DFT results

[r²SCAN+D4] LuOAt [Pmmn]: volume per atom = 26.8 Å^3/atom
[HSE06 hybrid DFT] RbNa2B3O6 [Cc]: volume per atom = 13.5 Å^3/atom
[r2SCAN meta-GGA] SrYPt2As2 [P63/mmc]: volume per atom = 22.0 Å^3/atom
[r2SCAN meta-GGA] CaMgHg [Pnma]: volume per atom = 25.9 Å^3/atom
[r²SCANh] FrRbO [F-43m]: volume per atom = 29.5 Å^3/atom
[r²SCAN+rVV10] ZnBN [R-3m]: volume per atom = 11.5 Å^3/atom
[r2SCAN meta-GGA] RbCu2TaS4 [Pbcm]: volume per atom = 24.5 Å^3/atom
[r²SCAN+rVV10] Sr3GeSe3S [R3m]: volume per atom = 28.7 Å^3/atom
[rev-vdW-DF2] ScOBr [Pmmn]: volume per atom = 20.3 Å^3/atom; vs measured: volume 20.36 Å³/atom (293 K, diffraction)
[HSE06 hybrid DFT] Mg4ScPS4 [P42/m]: volume per atom = 17.9 Å^3/atom
[r2SCAN meta-GGA] ThPtGe [F-43m]: volume per atom = 24.2 Å^3/atom
[r2SCAN meta-GGA] K4HgAs2 [R-3m]: volume per atom = 38.1 Å^3/atom; vs measured: volume 37.93 Å³/atom (diffraction)